Simulation summary

crystal & space group & system & functional & net magnetic moment [μB per atom] & experiment \\
\hline
L21 AlCo2Ti & - & uniaxial strain ∥ [001]: +3% & WC & 0.2 & unstrained AlCo2Ti (Fm-3m): saturation moment per atom = 0.1875 μB (5 K, SQUID magnetometry) \\
AlFeOsTi & F-43m, No. 216 & +3.6% biaxial strain in (001), no Poisson relaxation & DFT (LDA) & 0.2 & - \\